r²SCAN+rVV10 predicts that Al2Sc6CN (Fm-3m, No. 225) (under uniaxial strain of -2.4% in the [111] direction) has a N(E) within ~0.2 eV of EF of 0.309 states/eV per atom, an E_strain of 7.156 meV per atom and a σ (uniaxial, tension positive) of -5.377 GPa. rVV10 gives Sn2ZrS4Se2 (P3m1, No. 156) a volume of 24.5 Å^3/atom. rev-vdW-DF2 gives LaSI (R-3m) (remark: without LO-TO splitting) a maximum zone-center phonon frequency (no LO-TO splitting) of 256 cm-1. PET-MAD-S 1.6+D3(BJ) (machine-learned potential) predicts that AsAt3 (R-3, No. 148) (at p = 6 GPa) (remark: without LO-TO splitting) has a maximum zone-center phonon frequency (no LO-TO splitting) of 173 cm-1. DFT (PBEsol) gives SnPb3Te4 (R-3m, No. 166) (remark: without LO-TO splitting) a maximum zone-center phonon frequency (no LO-TO splitting) of 127 cm-1. When Sn0.25Pb0.75Te (alloy, Fm-3m) is measured, the highest zone-centre phonon is 35.7 cm⁻¹ (film, 300 K, infrared reflectivity). hybrid DFT (HSE06) predicts that InRhSc4 (P4/mmm, No. 123) (in the Hf4RhIn lattice) has a N(E) within ~0.2 eV of EF of 0.376 states/eV per atom, a spin polarization near the Fermi level of 11.45 % and a largest on-site spin moment of 0.579 μ_B. PET-OMAD-S (machine-learned potential) gives ordered Ta0.5Nb0.5Ru (Imma, No. 74) an E_form of -0.25 eV per atom. DFT (PBEsol) gives HgCdMgTe3 (Cm, No. 8) an electron effective mass m* of 0.07 mₑ. DFT (r2SCAN) gives Zn3Hg2MgS6 (P3m1, No. 156) (at p = 0.5 GPa) (remark: without LO-TO splitting) a maximum zone-center phonon frequency (no LO-TO splitting) of 392 cm-1. mBEEF gives CaRbCsCl2Br2 (I4mm, No. 107) an electron effective mass m* of 0.45 mₑ. TM gives RhGa (Pm-3m) (on the lattice of CoGa) a N(E) within ~0.2 eV of EF of 0.285 states/eV per atom and a Fermi velocity averaged over the Fermi surface of 5.676 10⁵ m/s. HISS predicts that Mg2GeO4 (Fd-3m, No. 227) (under uniaxial strain of -3% in the [001] direction) has a calculated bandgap energy of 6.70 eV. Experimentally, Mg2GeO4 (spinel, Fd-3m) has an optical gap of 5.1 eV (film, spectroscopic ellipsometry). DFT (r2SCAN) gives ordered Sn0.5Si0.5O2 (Cmmm, No. 65) an E_form of -2.27 eV per atom. DFT (PBEsol) predicts that Sn4Mn (Fmmm, No. 69) has a transverse wave speed cT in a polycrystalline solid of 2.075 km s⁻¹ and a Debye temperature (elastic) of 239.2 K. PET-OMat-S (machine-learned potential) predicts that Al2GaB2N5 (R3m, No. 160) has a C44 of 116.7 GPa, a νH of 0.283, a calculated Vickers hardness (empirical relation) of 16.90 GPa, a longitudinal sound speed in the polycrystalline material of 9.656 km s⁻¹, a transverse wave speed cT in a polycrystalline solid of 5.308 km s⁻¹ and a Debye temperature (elastic) of 846.8 K. hybrid DFT (HSE06) gives HgIn2SeTe3 (P1) a calculated direct gap Eg,dir of 1.290 eV. optB88-vdW gives ordered GaP0.5Sb0.5 (P3m1, No. 156) (under uniaxial strain of -0.5% in the [1-100] direction) a N(E) within ~0.2 eV of EF of 0.041 states/eV per atom. DFT (PBEsol) predicts that Sc2ZnO4 (R3m) has an electron effective mass m* of 0.80 mₑ. mBJ predicts that CaMgPH (P4/nmm) has a directional harmonic mean hole mass ⟨1/mh*⟩⁻¹ of 1.034 mₑ. hybrid DFT (HSE06) predicts that ordered GaP0.5As0.5 (P3m1, No. 156) has an a-axis lattice constant of 3.929 Å, a unit-cell parameter c of 19.43 Å, a D_calc of 4.706 g/cc and an avg. NN distance rNN of 2.398 Å. evGW0@r²SCAN gives stannite Cu2ZnSiTe4 (I-42m) (at 3 GPa) a calculated bandgap energy of 0.96 eV. In experiments on Cu2ZnSiTe4 (stannite, I-42m) at ambient pressure, the band gap is 1.47 eV (300 K, direct). SevenNet-0 (machine-learned potential) predicts that K5H4F (R-3m, No. 166) (shear strain of +2.4% between the [0001] and [11-20] directions) has an E_strain of 0.449 meV per atom and a τ of 0.268 GPa. DFT (PBEsol) predicts that RuTaLiGe (F-43m, No. 216) (remark: without LO-TO splitting) has a maximum zone-center phonon frequency (no LO-TO splitting) of 442 cm-1. PBEsol+SOC predicts that ZrSc2N3 (P-3m1, No. 164) (remark: doubtful: it includes the strain energy of another functional's geometry) has an E_form of -2.09 eV per atom. hybrid DFT (HSE06) gives ZnHg2Be3Te6 (P3m1, No. 156) an E_form of -0.35 eV per atom. DFT-LDA gives InHg2CuSe4 (I-4, No. 82) (remark: without LO-TO splitting) a maximum zone-center phonon frequency (no LO-TO splitting) of 220 cm-1. DFT (r2SCAN) gives SnBa2SbO6 (Fm-3m, No. 225) a D_calc of 6.901 g/cc, an avg. NN distance rNN of 2.256 Å, an a-axis lattice constant of 8.379 Å and an average Sb-site bond length (6 nearest neighbors) of 2.075 Å. r²SCAN+D3(BJ)-ATM gives ZrTi2CuIn2 (I4/mmm) a N(E) within ~0.4 eV of EF of 0.872 states/eV per atom. hybrid DFT (HSE06) predicts that B2 FeCo (biaxially strained by -2% in the (111) plane) has a volume of 11.4 Å^3/atom. Experiment gives unstrained FeCo (Pm-3m) a volume of 11.66 Å³/atom (diffraction). r²SCAN-L predicts that NiPdGe (P4/nmm, No. 129) has an E_form of -0.40 eV per atom. hybrid DFT (HSE06) predicts that Ti5Te (Cmmm, No. 65) has a volume of 17.5 Å^3/atom. hybrid DFT (HSE06) predicts that Pt3Ir5 (P4/mmm, No. 123) (at p = 7.5 GPa) has a frequency of the lowest Γ-point optical mode (negative values denote imaginary frequencies) of 52.54 cm-1.